Computed values

Al3PAs2 in I-4m2 by SevenNet-l3i5 (machine-learned potential) -> bulk elastic modulus 75 GPa
hexagonal Fe4Zr3Sb2 in P-62m, hexagonal, external pressure of 6 GPa by GGA-PBEsol -> average volume per atom 15.7 Å³/atom
VSi2C2Sn in P3m1 by GGA-PBEsol -> ρ 5.040 g/cm^3, average nearest-neighbor distance ⟨dNN⟩ 2.042 angstrom, unit-cell parameter a 3.076 angstrom, lattice parameter c 10.05 angstrom, average V-site bond length (10 nearest neighbors) 2.936 angstrom
orthorhombic InSeBr in Pnma, orthorhombic by PBE0@PBE -> calculated band-gap energy 2.63 eV
tetragonal CdSnCs2I6 in P4/m, tetragonal, (100)-plane biaxial strain: +1.5% by GGA-PBEsol (remark: doubtful: it includes the strain energy of another functional's geometry) -> strain energy Es 4.955 meV per atom
tetragonal InAgTe2 in I-42d, tetragonal by r²SCAN+D4 -> average volume per atom 33.6 Å³/atom [expt.: volume = 33.02 Å³/atom (diffraction)]
LiTaO3 in R-3c, at 8 GPa by GGA-PBEsol -> unit-cell parameter a 5.106 angstrom, lattice parameter c 13.47 angstrom, ρ 7.728 g/cm^3, average nearest-neighbor distance ⟨dNN⟩ 1.909 angstrom, shortest Li nearest-neighbour distance 1.895 angstrom, largest Li–ligand distance in the first coordination shell 1.895 angstrom [expt.: LiTaO3 (trigonal, R-3c) at ambient pressure: a = 5.22, c = 13.763 Å; LiTaO3 (trigonal, R3c) at ambient pressure: density = 7.45 g/cm³ (single crystal, 298 K)]
PbB2CGe in Ima2, at 3 GPa by revPBE -> DOS near EF (about ±0.2 eV) 0.159 states/eV per atom
tetragonal MoZrK2O6 in P4/mmm, tetragonal, external pressure of 4 GPa by r2SCAN meta-GGA -> volumetric strain -2.319 %
double perovskite RuYBa2O6 by GGA-PBE -> largest local magnetic moment (spin contribution) 1.851 μ_B [expt.: ordered moment = 2.05 μB (for Ru, at 1.8 K, by polarised neutron scattering, on a powder)]
monoclinic Zr3HfO8 in C2/m, monoclinic by r2SCAN meta-GGA (remark: doubtful: it includes the strain energy of another functional's geometry) -> heat of formation -3.70 eV atom⁻¹
trigonal Mn2PCl in P3m1, trigonal by r2SCAN meta-GGA (remark: not the ground state) -> DOS near EF (about ±0.2 eV) 0.411 states/eV per atom, average vF 2.890 10⁵ m/s, spin polarization near the Fermi level -53.13 %, largest local magnetic moment (spin contribution) 3.949 μ_B
trigonal ScIn3N4 in P3m1, trigonal by r2SCAN meta-GGA -> average volume per atom 15.3 Å³/atom
monoclinic Mo3Ti3C5 in Cm, monoclinic by rSCAN (remark: doubtful: it includes the strain energy of another functional's geometry) -> heat of formation -0.66 eV atom⁻¹
orthorhombic ReMoS2Te2 in Imm2, orthorhombic, (010)-plane biaxial strain: +2% by GGA-PBEsol -> average volume per atom 21.8 Å³/atom
Heusler ZrCu2Al in Fm-3m by GGA-PBE -> C44 62.76 GPa, Hill-averaged Poisson ratio 0.338, longitudinal acoustic velocity (polycrystalline average) 5.340 km/s, transverse elastic wave velocity in the polycrystal 2.645 km/s, Debye temperature from elastic wave velocities 356.2 K
AuTeI in P21/c, +3% biaxial strain in the (010) plane by PBE+D3(BJ) -> unit-cell parameter a 7.254 angstrom, length of lattice vector b 7.303 angstrom, lattice parameter c 7.644 angstrom, ρ 7.689 g/cm^3, average nearest-neighbor distance ⟨dNN⟩ 2.688 angstrom, shortest Te nearest-neighbour distance 2.674 angstrom [expt.: AuTeI (P21/c): a = 7.313, b = 7.624, c = 7.255 Å (crystal structure determination, on the paper's own axes)]
orthorhombic AlGaN2 in Pmn21, orthorhombic by HSE06 hybrid DFT -> calculated band-gap energy 4.41 eV
berlinite (AlPO4) in P3121, at 5 GPa by GGA-PBEsol -> unit-cell parameter a 4.734 angstrom, lattice parameter c 10.75 angstrom, ρ 2.912 g/cm^3, average nearest-neighbor distance ⟨dNN⟩ 1.576 angstrom, shortest Al nearest-neighbour distance 1.744 angstrom, largest Al–ligand distance in the first coordination shell 1.758 angstrom [expt.: AlPO4 (berlinite, P3121) at ambient pressure: a = 4.943, c = 10.974 Å, density = 2.618 g/cm³ (calculated from X-ray cell)]
CuSbTe2 in R3m by SevenNet-l3i5 (machine-learned potential) -> heat of formation 0.02 eV atom⁻¹
Cu2SnP2Cl2 in Fmm2, +1.2% uniaxial strain along [001] by PBE+D3(BJ) -> largest P–ligand distance in the first coordination shell 2.244 angstrom, mean transverse normal strain -0.248 %
beta-NaS, (0001)-plane biaxial strain: +0.5% by GGA-PBEsol -> calculated band-gap energy 1.25 eV
dhcp La in P63/mmc by GGA-PBEsol (remark: without LO-TO splitting) -> highest-frequency Γ mode without LO–TO splitting 79 cm⁻¹
monoclinic AlIn2Cu3O6 in C2/m, monoclinic, external pressure of 12 GPa by SevenNet-0 (machine-learned potential) -> average volume per atom 11.8 Å³/atom